| compound | space group | case | functional | density of states within about 0.4 eV of the Fermi level [states/eV per atom] | spin polarisation near the Fermi level [%] | largest spin moment on one atom [μB] | measured |
|---|---|---|---|---|---|---|---|
| hexagonal Y166 (YMn₆Sn₆) | P6/mmm | +1.2% uniaxial strain along [0001] | WC | 0.601 | -16.66 | 2.392 | unstrained YMn6Sn6 (P6/mmm): ordered moment 1.95 μB (single crystal, for Mn, 1.5 K, single-crystal neutron diffraction) |